DFT results

ZrTiO4 (C2/m), (100) surface, 18.2 Å film; DFT-LDA; calculated smallest direct gap: 3.279 eV; vs observed: bulk ZrTiO4 (alloy, Pbcn): band gap 3.65 eV (diffuse reflectance at room temperature)